Q: What does DFT (r2SCAN) give for ZrSnO4 (Cmmm, no. 65)?
A: The cell volume per atom is 12.5 Å³ per atom.

Task: estimate the r2SCAN+rVV10 result for NbFeB (P-62m, no. 189).
Answer: cell volume per atom 11.1 Å³ per atom
Experiment gives NbFeB (P-62m) a volume of 11.22 Å³/atom (diffraction).

Q: What does DFT (r2SCAN) give for ordered Ba0.75Sr0.25I2 (Pm, no. 6)?
A: The cell volume per atom is 42.5 Å³ per atom.

Task: estimate the r2SCAN+U result for CuV6O15 (Cm).
Answer: cell volume per atom 12.0 Å³ per atom

Q: What does LAK give for SrP (P-62m, no. 189)?
A: The cell volume per atom is 29.0 Å³ per atom.
Experimentally, it has a volume of 28.14 Å³/atom (diffraction).

Task: estimate the DFT (r2SCAN) result for Ba2MnO4 (I4/mmm, no. 139).
Answer: cell volume per atom 14.6 Å³ per atom

Q: What does DFT (r2SCAN) give for Mn3Rh (Cmcm, no. 63)?
A: The cell volume per atom is 14.2 Å³ per atom.

Task: estimate the DFT (r2SCAN) result for AlRu2O6 (P321, no. 150).
Answer: cell volume per atom 9.8 Å³ per atom

Q: What does DFT (r2SCAN) give for K2NaAlP2 (Ibam)?
A: The cell volume per atom is 25.2 Å³ per atom.

Q: What does r2SCAN+rVV10 give for LaCF (C2/m, no. 12)?
A: The cell volume per atom is 16.4 Å³ per atom.

Task: estimate the r2SCAN+U result for LiNi2GaO4 (Cmmm, no. 65).
Answer: cell volume per atom 9.0 Å³ per atom

Task: estimate the DFT (r2SCAN) result for epsilon-tantalum(III) nitride (P-62m, no. 189).
Answer: cell volume per atom 11.4 Å³ per atom
In the lab, TaN (P-62m) shows a volume of 11.34 Å³/atom (diffraction).

Q: What does DFT (r2SCAN) give for AgZn2GaSe4 (I-42m, no. 121)?
A: The cell volume per atom is 23.8 Å³ per atom.

Task: estimate the r2SCAN+rVV10 result for ScAlCO (R-3m, no. 166).
Answer: cell volume per atom 11.6 Å³ per atom
In the lab, ScAlCO (R-3m) shows a volume of 11.55 Å³/atom (293 K, diffraction).

Q: What does DFT (r2SCAN) give for Mg2CdSe3 (Cc, no. 9)?
A: The cell volume per atom is 27.0 Å³ per atom.

Q: What does r2SCAN+U give for NiV11O18 (P1, no. 1)?
A: The cell volume per atom is 10.1 Å³ per atom.

Task: estimate the r2SCAN+rVV10 result for Rb2NaP (P63/mmc, no. 194).
Answer: cell volume per atom 33.1 Å³ per atom

Task: estimate the DFT (r2SCAN) result for Ni2Ta8O15 (C2/c, no. 15).
Answer: cell volume per atom 11.2 Å³ per atom

Q: What does DFT (r2SCAN) give for HgP (R-3m, no. 166)?
A: The cell volume per atom is 24.2 Å³ per atom.

Q: What does DFT (r2SCAN) give for NbCrGe (P-62m, no. 189) (without spin polarization)?
A: The cell volume per atom is 14.6 Å³ per atom.

Q: What does r2SCAN+rVV10 give for MgIn2Se2S2 (R-3m, no. 166)?
A: The cell volume per atom is 25.5 Å³ per atom.

Task: estimate the DFT (r2SCAN) result for Nb5H4 (I4/m, no. 87).
Answer: cell volume per atom 11.3 Å³ per atom

Task: estimate the DFT (r2SCAN) result for Nd6RuO12 (R-3, no. 148).
Answer: cell volume per atom 15.1 Å³ per atom

Task: estimate the DFT (r2SCAN) result for Ti3Te4 (P63/m, no. 176).
Answer: cell volume per atom 27.4 Å³ per atom